First-principles data

According to GGA-PBEsol, rhombohedral barium titanium oxide (remark: doubtful: two programs disagree under PBEsol) has a static εr of 56.6. When it is measured, the static permittivity is 500 (trigonal, 173 to 203 K, approximate, below 1e8 Hz). According to GGA-PBEsol, Na₂PbGeCl₆ in R3 has a compression modulus of 18 GPa. According to HSE, Ga₂Al₂BAs₅ in R3m (+1.5% (10-10) biaxial strain) has a calculated minimum direct energy gap of 0.735 eV, a strain energy Es of 5.100 meV per atom and a mean in-plane normal stress in the tension-positive convention of 2.535 GPa. At the vdW-DF-cx level, post-perovskite magnesium metagermanate in Cmcm (+1% (010) biaxial strain) shows a strain energy Es of 2.237 meV per atom and a mean in-plane normal stress in the tension-positive convention of 4.239 GPa. At the PET-OMAD-S (machine-learned potential) level, Ag₄InSn₃Sb₄ in Pm shows a shear modulus (VRH average) of 10.37 GPa, a Young's modulus E in the Hill approximation of 29.64 GPa, a frequency of the highest optical mode at Γ in the computed cell of 158.9 cm^-1, an energy relative to the composition-weighted average of AgInSb and AgSnSb in their Ima2 forms of 0.327 meV per atom, a Poisson's ratio (Voigt–Reuss–Hill average) of 0.429 and a polycrystalline longitudinal sound velocity of 3.154 km s⁻¹. At the DFT-LDA level, SnO2 in P-3m1 shows a calculated energy gap of 1.93 eV. Measurements on SnO2 (P42/mnm) find a band gap of 3.5 eV (n-type electrode). According to HSE, CdInGaSiO6 in R3 has a frequency of the highest optical mode at Γ in the computed cell of 734.4 cm^-1 and an energy relative to the composition-weighted average of CdIn₂SiO₆ and CdGa₂SiO₆ in their R3 forms of -22.30 meV per atom. According to SevenNet-0 (machine-learned potential), Ti₃Zn₂Sn in P4/mmm (lattice parameters set to Ti₃Zn₂Ga values) (remark: without LO-TO splitting) has a highest-frequency Γ mode without LO–TO splitting of 274 cm^-1. According to HSE, SbNO in Cc has a calculated minimum direct energy gap of 3.129 eV. At the MACE-MPA-0 (machine-learned potential) level, NaBiSn₂O₆ in Imm2 shows a formation energy of -1.67 eV per atom. According to r²SCAN, Ba₂CuZn in R3m (P = 3 GPa) has a V/N of 31.9 Å³/atom. At the r²SCAN+SOC level, InGa₂B₂Sb₅ in R3m shows a formation energy of 0.20 eV per atom. According to GGA-PBEsol, Cd₃IrAu₂ in P4/mmm (remark: doubtful: it relaxed to a cell whose proportions differ from the given one's by over 8%) has an elastic stiffness coefficient c33 of 151.3 GPa, an elastic stiffness coefficient c44 of 51.61 GPa, a Poisson's ratio (Voigt–Reuss–Hill average) of 0.398, a polycrystalline longitudinal sound velocity of 3.474 km s⁻¹, a polycrystalline transverse sound velocity of 1.429 km s⁻¹ and a θD^el of 185.7 K. According to r²SCAN, BaBTe₃ in P1 has a formation energy of -0.66 eV per atom. At the HSE level, NaAuTe in F-43m shows a formation energy of -0.56 eV per atom. At the GGA-PBEsol level, RbNaS in P4/nmm (uniaxially strained by +0.5% along [001]) shows a strain energy Es of 0.026 meV per atom and a uniaxial stress σ (positive in tension) of 0.122 GPa. At the GGA-PBEsol level, indium antimonate (InSbO₄) in Cmcm shows a calculated minimum direct energy gap of 0.922 eV. According to r²SCAN, SrRhSi₃ in I4mm has a V/N of 18.1 Å³/atom. According to HSE, PdSnSb₂ in Cmmm has a V/N of 24.4 Å³/atom. According to r²SCAN, Ti₄Si₃C in Pm-3m has a V/N of 14.9 Å³/atom. At the PET-MAD-S 1.6 (machine-learned potential) level, cubic aluminium antimonide (-2.4% (001) biaxial strain) shows a V/N of 28.8 Å³/atom. Experiment gives unstrained AlSb (F-43m) a volume of 28.86 Å³/atom (diffraction). At the r²SCAN+SOC level, BaSrAg2Zn2 in P-3m1 (remark: doubtful) shows a density of electronic states g(E) within roughly 0.2 eV on either side of the Fermi level of 0.623 states/eV per atom. According to GGA-PBEsol, Hg₆S₃SeTe₂ in P3m1 has a V/N of 28.8 Å³/atom. According to EV93, HfThBr₈ in I-4m2 has a harmonic mean of the directional hole effective masses of 0.933 mₑ.